DFT results

| formula | symmetry | experimental value | functional | cell volume per atom [Å^3/atom] |
|---|---|---|---|---|
| Li₂In₂SiSe₆ | Cc | volume = 25.07 Å³/atom (296 K, diffraction) | r2SCAN+rVV10 | 25 |
| AgMg₂InSe₄ | Cm | - | r2SCAN | 27 |
| CuSn2 | Fm-3m | - | PBEsol | 22 |
| NaSnF₅ | C2/c | - | r2SCAN | 16 |